Calculated properties

Q: What does HSE06 hybrid DFT give for K2NaH2F in Cm?
A: The calculated band gap is 4.39 eV.

Q: What does DFT (PBEsol) give for SrCaO4 in C2?
A: The lowest optical phonon at the zone centre (negative if imaginary) is 130.8 cm⁻¹, the mean electronic relative permittivity is 3.454, the mean lattice thermal conductivity at 300 K is 5.533 W/(m K), the mean lattice thermal conductivity at 300 K with a single isotope of each element is 5.553 W/(m K) and the long-wavelength refractive index (mean over directions) is 1.859.

Q: What does DFT (PBEsol) give for WMoPt4 in P4/mmm (+1.6% uniaxial strain along [001]) (remark: without LO-TO splitting)?
A: The top optical phonon is 232 cm-1.

Task: estimate the rVV10 result for ZnWS4 in P2/c.
Answer: volume 21.2 Å³/atom

Q: What does vdW-DF-C09 give for InGaB2N4 in Amm2?
A: The mean electron mass is 0.28 m_e.

Task: estimate the PBEsol+DMFT result for Ti4ZrN4 in I4/m (on the lattice of Hf4ZrN4).
Answer: largest lasting moment of a d shell in the paramagnet 0.120 μB, largest instantaneous moment of a d shell 1.472 μB and mass enhancement of the quasiparticles 1.169

Task: estimate the r2SCAN meta-GGA result for ZrIrAgAl in F-43m.
Answer: lowest optical phonon at the zone centre (negative if imaginary) 74.28 cm⁻¹

Task: estimate the rev-vdW-DF2 result for Mg4Mn4Si3Ge in I4mm (under uniaxial strain of +0.5% in the [110] direction) (remark: not the ground state; doubtful: the result may owe much to the strain of another method's geometry).
Answer: density of states within about 0.4 eV of the Fermi level 0.604 states/eV per atom, spin polarisation near the Fermi level -18.22 % and largest spin moment on one atom 2.098 μB

Task: estimate the r2SCAN meta-GGA result for MoRu3 in Pmm2.
Answer: volume 14.0 Å³/atom

Q: What does r2SCAN meta-GGA give for Na2MgSiTe4 in I-4 (remark: doubtful: it relaxed to a cell whose proportions differ from the given one's by over 8%)?
A: The lowest optical phonon at the zone centre (negative if imaginary) is 34.61 cm⁻¹.

Experimentally, Cs2PtCl6 (Fm-3m) has an optical gap of 2.16 eV (powder).
Task: estimate the DFT (PBEsol) result for vacancy-ordered double perovskite cesium hexachloroplatinate(IV).
Answer: calculated smallest direct gap 1.938 eV

Q: What does SevenNet-0+D3(BJ) (machine-learned potential) give for Na2Al2S3Te in C2?
A: The energy of formation is -1.14 eV/atom.

Q: What does DFT (PBEsol) give for MgGa2Ge in P4/mmm?
A: The density of states within about 0.2 eV of the Fermi level is 0.423 states/eV per atom, the shear modulus (Hill average) is 10.02 GPa, the Young's modulus (Hill average) is 28.49 GPa, the elastic constant C11 is 68.43 GPa, the elastic constant C12 is 52.83 GPa and the elastic constant C13 is 57.97 GPa.

Q: What does PET-OMAD-S (machine-learned potential) give for InAl5As3P3 in P3m1 (-2% equibiaxial strain in (0001)) (remark: without LO-TO splitting)?
A: The top optical phonon is 451 cm-1.

Task: estimate the r2SCAN+rVV10 result for Si2Se3 in R-3m.
Answer: volume 20.7 Å³/atom

Q: What does PBEsol+DMFT give for Mo3Ge2Sn in P3m1?
A: The largest lasting moment of a d shell in the paramagnet is 2.018 μB and the largest instantaneous moment of a d shell is 2.685 μB.

Q: What does DFT (PBEsol) give for Cu4Si in I-42m (remark: without LO-TO splitting)?
A: The top optical phonon is 453 cm-1.

Q: What does r2SCAN meta-GGA give for MgZn3S2Te2 in C2 (under uniaxial strain of -1.6% in the [100] direction)?
A: The calculated band gap is 2.18 eV.

Task: estimate the HSE06 hybrid DFT result for Nb2RuMo4 in R3m.
Answer: density of states within about 0.2 eV of the Fermi level 0.471 states/eV per atom

Q: What does DFT (PBEsol) give for AgAu2SF2 in Immm?
A: The volume is 16.8 Å³/atom.

Task: estimate the PET-OMAD-S (machine-learned potential) result for wurtzite indium monophosphide (+3% shear deformation between [11-20] and [0001]).
Answer: lowest optical phonon at the zone centre (negative if imaginary) 52.80 cm⁻¹

Task: estimate the SevenNet-0 (machine-learned potential) result for Sc6Sn2C in Fm-3m (remark: without LO-TO splitting).
Answer: top optical phonon 386 cm-1

Task: estimate the HSE06 hybrid DFT result for CsBeP in P-6m2.
Answer: calculated band gap 1.49 eV

Task: estimate the r2SCAN meta-GGA result for CsLuS2 in P63/mmc.
Answer: energy of formation -2.11 eV/atom